Simulation summary

Task: estimate the PET-OMat-S (machine-learned potential) result for intermetallic ThIrPb (P-62m).
Answer: formation energy per atom -0.6 eV/atom

Task: estimate the PBE result for Ge7Si3 (R3m) (biaxially strained by +1% in the (11-20) plane).
Answer: average volume per atom 23 Å³/atom

Q: What does optB88-vdW give for cubic CaRuO3 (Pm-3m) (on the lattice of SrRuO3)?
A: The net magnetization is 0.4 μ_B/atom.

Q: What does PBE give for wurtzite GaP (P6_3mc)?
A: The average volume per atom is 21 Å³/atom.
Measurements on GaP (F-43m) find a volume of 20.24 Å³/atom (diffraction).

Task: estimate the MACE-MPA-0 (machine-learned potential) result for CdZn3O4 (Cm).
Answer: bulk modulus B_0 113 GPa

Q: What does PBEsol give for the cadmium zinc tungsten oxide CdZnW2O8 (P2) (biaxially strained by +1.5% in the (100) plane)?
A: The average volume per atom is 12 Å³/atom.

Q: What does MACE-MPA-0+D3(BJ) (machine-learned potential) give for Ga2TeSe (P-6m2)?
A: The average volume per atom is 27 Å³/atom.

Q: What does rigid-ion Morse (force field) give for Zn2SiO4 (I-42d)?
A: The average volume per atom is 11 Å³/atom.
Experimentally, Zn2SiO4 (R-3) has a volume of 12.52 Å³/atom (diffraction).

Task: estimate the PET-MAD-S 1.6 (machine-learned potential) result for a sheet of MoSe2.
Answer: average in-plane Young's modulus of the sheet 98.01 N/m

Task: estimate the PBE0@PBE result for the lutetium gallium oxide LuGaO3 (P6_3/mmc) (ε_[1-100] = -1.2%, uniaxial).
Answer: computed energy gap 5.2 eV

Q: What does PBE give for an atomically thin sheet of Bi3SbTe6 (ε = +2.4% along the shortest lattice translation, zero transverse strain)?
A: The elastic strain energy is 3.006 meV per atom and the σ_2D (uniaxial, tensile positive) is 1.246 N/m.

Q: What does PBE give for CaCoOS (Pmmm)?
A: The theoretical density is 3.654 g/cc, the mean NN distance is 2.193 Å, the a is 3.784 Å, the b lattice parameter is 3.865 Å, the cell parameter along the c axis is 4.570 Å and the average Co-site bond length (4 nearest neighbors) is 2.089 Å.